Simulation summary

Hf3SiO8 [#215] by GW (G0W0 from r2SCAN) → theoretical min. direct gap 6.62 eV, Z factor at the valence band edge 0.79, quasiparticle residue at the bottom of the conduction band 0.83, theoretical fundamental gap including spin–orbit effects 6.57 eV, theoretical smallest direct gap including spin–orbit coupling (SOC) 6.61 eV
Cs3Cr2I9 [#167] by hybrid DFT (HSE06) → theoretical min. direct gap 1.88 eV, theoretical fundamental gap including spin–orbit effects 1.75 eV
Yb2CoRuO6 [#2] by hybrid DFT (HSE06) → theoretical min. direct gap 1.80 eV
antiperovskite Rb3AuO [#221] by hybrid DFT (HSE06) → theoretical min. direct gap 1.08 eV, theoretical fundamental gap including spin–orbit effects 0.94 eV, theoretical smallest direct gap including spin–orbit coupling (SOC) 1.03 eV
C7H6N2S [#11] by hybrid DFT (HSE06) → theoretical min. direct gap 4.21 eV, theoretical fundamental gap including spin–orbit effects 4.16 eV
TlY(CO3)2 [#15] by hybrid DFT (HSE06) → theoretical min. direct gap 5.93 eV, theoretical fundamental gap including spin–orbit effects 5.36 eV, theoretical smallest direct gap including spin–orbit coupling (SOC) 5.57 eV
Ba2HgSbP [#11] by hybrid DFT (HSE06) → theoretical min. direct gap 0.76 eV, theoretical fundamental gap including spin–orbit effects 0.66 eV, theoretical smallest direct gap including spin–orbit coupling (SOC) 0.75 eV
Na3Bi3US8 [R-3m] by hybrid DFT (HSE06) → theoretical min. direct gap 2.40 eV
Rb2HfS3 [#63] by r2SCAN+rVV10 → theoretical min. direct gap 2.24 eV, theoretical fundamental gap including spin–orbit effects 2.24 eV
Sr5Mn5O13 [#83] by hybrid DFT (HSE06) → theoretical min. direct gap 2.03 eV
Na2Ni(PO4)F [#14] by hybrid DFT (HSE06) → theoretical min. direct gap 5.77 eV
Cs3PtO2 [#58] by hybrid DFT (HSE06) → theoretical min. direct gap 1.64 eV
Rb4P2S6·6H2O [#14] by hybrid DFT (HSE06) → theoretical min. direct gap 4.58 eV, theoretical fundamental gap including spin–orbit effects 4.55 eV
LiNp2I8 [#2] by hybrid DFT (HSE06) → theoretical min. direct gap 0.44 eV
Sc2SiO5 [I41/amd] by GW (G0W0 from r2SCAN) → theoretical min. direct gap 5.88 eV, Z factor at the valence band edge 0.78, quasiparticle residue at the bottom of the conduction band 0.81
NaIBr4 [#15] by r2SCAN+rVV10 → theoretical min. direct gap 1.99 eV, theoretical fundamental gap including spin–orbit effects 1.87 eV
HgVTeO6 [#15] by DFT (r2SCAN) → theoretical min. direct gap 0.99 eV, theoretical fundamental gap including spin–orbit effects 0.93 eV
Rb2PdI2Br4 [#139] by hybrid DFT (HSE06) → theoretical min. direct gap 1.32 eV, theoretical fundamental gap including spin–orbit effects 0.82 eV, theoretical smallest direct gap including spin–orbit coupling (SOC) 1.26 eV
Ca2FeNpO6 [#2] by hybrid DFT (HSE06) → theoretical min. direct gap 2.25 eV
NiRuF6 [R-3] by hybrid DFT (HSE06) → theoretical min. direct gap 2.47 eV
B [Pnnm] by hybrid DFT (HSE06) → theoretical min. direct gap 2.39 eV, theoretical fundamental gap including spin–orbit effects 2.21 eV; vs experimental value: band gap 2.1 eV (near-infrared and optical absorption edge), band gap 2.1 eV (γ (orthorhombic))
Sm2TbIn3Te6 [#12] by hybrid DFT (HSE06) (remark: 4f levels left out) → theoretical min. direct gap 1.03 eV
C16H22O2 [#2] by r2SCAN+rVV10 → theoretical min. direct gap 4.38 eV
C4H6B12Cs2I12N2 [#12] by r2SCAN+rVV10 → theoretical min. direct gap 2.32 eV, theoretical fundamental gap including spin–orbit effects 2.04 eV
Rb2ZnF5 [P4/mmm] by hybrid DFT (HSE06) → theoretical min. direct gap 1.68 eV
orthorhombic Lu2Mo3O12 by hybrid DFT (HSE06) → theoretical min. direct gap 5.55 eV, theoretical fundamental gap including spin–orbit effects 5.32 eV
AuSbTe [P21/c] by hybrid DFT (HSE06) → theoretical min. direct gap 0.63 eV, theoretical fundamental gap including spin–orbit effects 0.06 eV, theoretical smallest direct gap including spin–orbit coupling (SOC) 0.60 eV
La4NiO8 [#65] by hybrid DFT (HSE06) → theoretical min. direct gap 2.23 eV, theoretical fundamental gap including spin–orbit effects 2.18 eV
YZn3N3 [#194] by hybrid DFT (HSE06) → theoretical min. direct gap 1.85 eV, theoretical fundamental gap including spin–orbit effects 1.83 eV
Sr2Cu2SbAs [P-6m2] by hybrid DFT (HSE06) → theoretical min. direct gap 0.49 eV, theoretical fundamental gap including spin–orbit effects 0.20 eV, theoretical smallest direct gap including spin–orbit coupling (SOC) 0.34 eV
NaAlW2O8 [C2/c] by hybrid DFT (HSE06) → theoretical min. direct gap 6.15 eV, theoretical fundamental gap including spin–orbit effects 6.08 eV, theoretical smallest direct gap including spin–orbit coupling (SOC) 6.13 eV
AmCmV2O8 [#119] by hybrid DFT (HSE06) → theoretical min. direct gap 3.13 eV